Simulation summary

Task: estimate the PBEsol+D3 result for LiBeSb [P6_3/mmc].
Answer: hole eff. mass (directional harmonic avg.) 0.311 m_e

Task: estimate the DFT (PBEsol) result for Ti2Al3C4 [P6_3/mmc].
Answer: DOS within ~0.4 eV of EF 0.163 states/eV per atom, G_VRH 149.4 GPa, VRH-averaged elastic modulus E 360.0 GPa, C11 416.2 GPa, C12 146.7 GPa and C13 93.18 GPa

Task: estimate the DFT-LDA result for W3MoSe5Te3 [P3m1].
Answer: calculated bandgap energy 0.61 eV

Q: What does rev-vdW-DF2 give for W3MoTe8 [P-6m2] (remark: doubtful)?
A: The hole eff. mass (directional harmonic avg.) is 0.519 m_e.

Q: What does GFN1-xTB (tight binding) give for HfTi3O8 [Pm] (+2% biaxial strain in the (001) plane) (remark: doubtful: it relaxed to a cell whose proportions differ from the given one's by over 8%)?
A: The hole eff. mass (directional harmonic avg.) is 1.366 m_e, the strain energy is 1.987 meV per atom and the direction-averaged in-plane stress σip (positive for tension) is 1.024 GPa.

Q: What does DFT (PBEsol) give for TaNb3N4 [P-6m2]?
A: The volume per atom is 10.6 Å³/atom.

Q: What does DFT (PBE) give for BaCuGaP2 [I-4m2] (+1% uniaxial strain along [100], other dimensions held) (remark: doubtful)?
A: The DOS within ~0.2 eV of EF is 0.105 states/eV per atom.

Q: What does r2SCAN meta-GGA give for lutetium pyrosilicate [Fd-3m] (+0.5% uniaxial strain along [110])?
A: The volume per atom is 9.9 Å³/atom.
When unstrained Lu2Si2O7 (C2/m) is measured, the volume is 12.51 Å³/atom (293 K, diffraction).

Task: estimate the PW91 result for ScAlGa2N4 [Pm].
Answer: E_f -0.99 eV atom⁻¹

Task: estimate the revPBE+D3 result for zinc-blende cadmium sulfide (+1.5% uniaxial strain along [111], other dimensions held).
Answer: lowest zone-center optical phonon frequency (negative if imaginary) 240.0 cm^-1

Q: What does WC give for Zr3Nb2C5 [I4/mmm]?
A: The DOS within ~0.2 eV of EF is 0.304 states/eV per atom.

Task: estimate the vdW-DF-cx result for antiperovskite Sr3PbO.
Answer: speed of sound (longitudinal, polycrystalline) 4.090 km s⁻¹, vt (polycrystal) 2.571 km s⁻¹ and Debye temperature (elastic) 280.9 K

Task: estimate the CHGNet 0.3.0 (machine-learned potential) result for Cd2TeSe [P-4m2] (-1.5% biaxial strain in the (001) plane).
Answer: lowest zone-center optical phonon frequency (negative if imaginary) 26.65 cm^-1

Q: What does HSE06@PBE give for hexagonal tungsten trioxide [P6/mmm] (+1% uniaxial strain along [11-20], other dimensions held)?
A: The calculated bandgap energy is 2.16 eV.
In the lab, WO3 (P6/mmm) shows a band gap of 2.81 eV (nanostructure, UV-vis diffuse reflectance).

Task: estimate the LDA+SOC result for Al [Fm-3m].
Answer: DOS within ~0.2 eV of EF 0.395 states/eV per atom and average Fermi velocity 15.11 10⁵ m/s

Q: What does DFT-LDA give for CuSnO2 [P4mm] (remark: doubtful)?
A: The DOS within ~0.2 eV of EF is 0.425 states/eV per atom and the average Fermi velocity is 3.343 10⁵ m/s.